Simulation summary

ordered Ta₁.₅Nb₀.₅O₅ in Cm, pressure: 8 GPa
functional: DFT-PBEsol
calculated band gap: 2.62 eV

tetragonal Cr₂B
functional: DFT-r2SCAN
volume: 9.2 Å³/atom
experimental value: volume = 9.67 Å³/atom (diffraction)

Li₂TlGaSe₄ in I4̄2m
functional: DFT-PBEsol
volume: 24.8 Å³/atom

Ba₄Ti₃Se₁₀ in I4/mmm
functional: DFT-r2SCAN
density: 5.323 g/cm³
mean distance to the nearest neighbour: 2.726 Å
lattice constant a: 5.025 Å
lattice constant c: 36.64 Å
mean distance from the Ti site to its 6 nearest neighbours: 2.539 Å